Computed values

- hexagonal YCo3B2 in P6/mmm: vdW-DF-cx mean atomic volume 10.6 Å³/atom; vs lab value: volume 11.01 Å³/atom (diffraction)
- C15 TmPt2: OFR2 mean atomic volume 17.9 Å³/atom; vs lab value: volume 17.97 Å³/atom (diffraction)